DFT results

Within r2SCAN+rVV10 shifted to the HSE06 gap, talc (H₂Mg₃O₁₂Si₄) in P-1, triclinic is found to have a refractive index in the long-wavelength limit of 1.56, a high-frequency dielectric constant ε∞ of 2.44, an index of refraction at 589 nm of 1.57, a birefringence in the long-wavelength limit of 0.001, a double refraction for 589 nm light of 0.000 and an Abbe's number of 88. As measured, it has a refractive index of 1.54 (talc, at 589 nm, single value for birefringent mineral) and a size of the birefringence of 0.05 (talc, approximate value).

Within DFT (r2SCAN), HfCoCuIn in F-43m is found to have an unscreened Drude plasma energy of 2.27 eV, a lowest bulk plasmon energy of 14.01 eV, a solar-weighted absorptance of an optically thick sample of 46 %, a VLT (10 nm film) of 32 % and an average imaginary part of the interband relative permittivity (800–2500 nm) of 40.

HfN (hafnium nitride) in P6₃/mmc, hexagonal was studied in DFT (r2SCAN), where its plasma energy equals 2.55 eV, its root-mean-square Fermi velocity equals 5.38 ×10⁵ m/s, its electrical resistivity times electron MFP equals 43.6 ×10⁻¹⁶ Ω m², its min. plasma freq. equals 2.09 eV, its maximum plasma energy ħω_p equals 3.28 eV and its best-axis ρλ equals 29.8 ×10⁻¹⁶ Ω m². Experiment gives HfN (Fm-3m) a plasma energy of 8.09 eV (film, 295 K, Drude-Lorentz fit to published optical spectra).

Within r2SCAN+rVV10, C₁₀H₁₀N₂O₈ in P-1, triclinic is found to have a [110] hole mass of 3.4 mₑ.

Within DFT (r2SCAN), GdPt₂AlSi (gadolinium platinum aluminum silicide) in P4/nmm, tetragonal is found to have a ρ × λ (worst axis) of 23.3 ×10⁻¹⁶ Ω m².

Within DFT (r2SCAN), ScZnAl₂ intermetallic in Cmcm, orthorhombic is found to have an average Bader charge of Sc of 1.35 e, an average Bader charge of Zn of -0.83 e and an average Bader charge of Al of -0.26 e.

UPtSn intermetallic in P-62m, hexagonal was studied in DFT (r2SCAN), where its D(EF) equals 0.52 per eV per atom.

Within DFT (r2SCAN), Hf₆TiIn intermetallic in P4/mmm, tetragonal is found to have a colour parameter L* of 81, a redness (a*) of -2, a b* of 5 and a C*ab of 6.